DFT results

We ran LDA on ZrTi2VSi4 (Pmm2) (on the lattice of TaTi2VSi4) (remark: doubtful: the k-mesh, or the interpolation on it, may be too coarse) and found that its near-Fermi-level density of states (DOS, window half-width ≈ 0.2 eV) is 0.618 states/eV per atom.
When Mo2S3Te (P3m1) is calculated with r2SCAN+D3(BJ) (remark: doubtful: the gap is so narrow that the bands may be inverted), the CBM effective mass is 0.58 m_e.
When TaSi3C2Ge2 (Cm) is calculated with GFN1-xTB (tight binding), the near-Fermi-level density of states (DOS, window half-width ≈ 0.2 eV) is 0.224 states/eV per atom.
We ran GGA-PBE on YGa2Al3N6 (P3m1) ((11-20) plane strained biaxially by +3%, remaining dimensions unchanged) and found that its hole eff. mass (directional harmonic avg.) is 0.508 m_e, its E_strain is 25.00 meV atom⁻¹ and its average in-plane normal stress (+ tensile, − compressive) is 10.47 GPa.
We ran PBE+D3(BJ) on MoReS2Se2 (P-6m2) and found that its heat of formation is -0.5 eV per atom.
When ordered GaTe0.5S0.5 (Ima2) (+1.5% isotropic strain within the (001) plane) is calculated with HSE06@PBE, the calculated band gap Eg is 0.6 eV.
When Fe2Pt2Co3 (I4/mmm) (+3% biaxial strain in the (100) plane) is calculated with GGA-PBE, the c-axis length is 25.97 Å, the ρ is 12.13 g/cc, the average distance from each atom to its closest neighbor is 2.565 Å, the shortest Fe nearest-neighbour distance is 2.611 Å, the longest Fe–X distance (X = first-shell neighbor) is 2.739 Å and the (100) out-of-plane strain is -1.819 %.
We ran LDA on Re3C (Cmcm) (6 GPa) and found that its near-Fermi-level density of states (DOS, window half-width ≈ 0.2 eV) is 0.291 states/eV per atom.
We ran GGA-PBEsol on potassium iron(II) fluoride (P4/mmm) (+3% [001]/[110] shear strain) and found that its calculated band gap Eg is 0.0 eV.
We ran GGA-PBEsol on ordered Ga0.75Al0.25Sb (Pmm2) (+0.75% uniaxial deformation along [010]) and found that its calculated smallest direct gap is 0.246 eV.
In experiments on K2PtCl4 (P4/mmm), the volume is 29.23 Å³/atom (diffraction). When potassium tetrachloroplatinate (P4/mmm) is calculated with GGA-PBEsol, the average volume per atom is 28 Å3/atom.
We ran PBEsol0 on germanium carbide (P3m1) and found that its calculated smallest direct gap is 4.971 eV.
When Ca2Nb3Co8Ni6 (R-3m) is calculated with GGA-PBE, the maximum spin magnetic moment on a single atom is 1.260 μB.
We ran PET-MAD-S 1.6 (machine-learned potential) on beta-Ge3N4 (P63/m) and found that its average volume per atom is 12 Å3/atom.
When AgSb2AlSe5 (P3m1) is calculated with r2SCAN+rVV10, the near-Fermi-level density of states (DOS, window half-width ≈ 0.2 eV) is 0.163 states/eV per atom.
When a sheet of ordered InTe0.5Se0.5 (strained +2% along both in-plane axes) is calculated with PW91 (remark: doubtful), the ionisation energy is 5.5 eV.
We ran PET-OMat-S (machine-learned potential) on Co2CuAl2 (R-3m) (-1.2% isotropic strain within the (0001) plane) and found that its average volume per atom is 12 Å3/atom.
When NbWMo2S8 (Imm2) (-0.5% isotropic strain within the (010) plane) is calculated with GFN1-xTB (tight binding) (remark: doubtful: it relaxed to a cell whose proportions differ from the given one's by over 8%), the near-Fermi-level density of states (DOS, window half-width ≈ 0.4 eV) is 0.289 states/eV per atom, the E_strain is 0.366 meV atom⁻¹ and the average in-plane normal stress (+ tensile, − compressive) is -0.913 GPa.
When 2H-silicon carbide is calculated with PET-OMat-S (machine-learned potential), the lowest optical phonon frequency at Γ (imaginary shown as negative) is 256.3 1/cm.
We ran HSE on BaMn2P2 (I4/mmm) (remark: not the ground state) and found that its net magnetization is 0.0 μB/atom.
We ran GGA-PBEsol on a sheet of stannous sulfate (strained -1% along both in-plane axes) and found that its ionisation energy is 8.1 eV.
When PtPdCo2Si4 (Pm) is calculated with GGA-PBEsol, the calculated band gap Eg is 0.0 eV.
When Sc2Ni2SnS (R3m) is calculated with GGA-PBE (remark: doubtful), the near-Fermi-level density of states (DOS, window half-width ≈ 0.2 eV) is 0.124 states/eV per atom.
We ran HSE on Pb4SSeTe2 (R3m) (remark: doubtful: the step to a band edge, which was taken from another method's bands, may not hold here) and found that its calculated band gap Eg is 0.7 eV.
We ran PET-OMat-S (machine-learned potential) on CrMoN2 (P3m1) and found that its average volume per atom is 11 Å3/atom.
We ran PW91 on CSi9 (I-4m2) and found that its heat of formation is 0.2 eV per atom.
When ReSTe (P-3m1) is calculated with PBE+D3(BJ), the ρ is 9.593 g/cc, the average distance from each atom to its closest neighbor is 2.503 Å, the lattice constant a is 3.221 Å, the c-axis length is 13.33 Å and the avg. NN distance at the Re site (6 neighbors) is 2.577 Å.
When CuIn (Pm-3m) is calculated with GGA-PBE (remark: doubtful), the mean carrier speed at the Fermi energy is 11.73 10⁵ m/s.
We ran SevenNet-0 (machine-learned potential) on CrFeO3 (R3c) and found that its single-crystal elastic constant C44 is 70.21 GPa, its Hill-averaged Poisson ratio is 0.311, its polycrystalline P-wave velocity is 6.917 km/s, its transverse elastic wave velocity in the polycrystal is 3.622 km/s and its θD from elastic constants is 552.3 K.
When Sc6GaN7 (C2/m) is calculated with GGA-PBEsol, the average volume per atom is 11 Å3/atom.
When InBNSb (R3m) is calculated with revPBE+D3, the near-Fermi-level density of states (DOS, window half-width ≈ 0.2 eV) is 0.134 states/eV per atom.
We ran GGA-PBE on ordered CoGa0.5Al0.5 (P4/mmm) (+1% isotropic strain within the (110) plane) (remark: without LO-TO splitting) and found that its maximum zone-center phonon frequency (no LO-TO splitting) is 346 1/cm.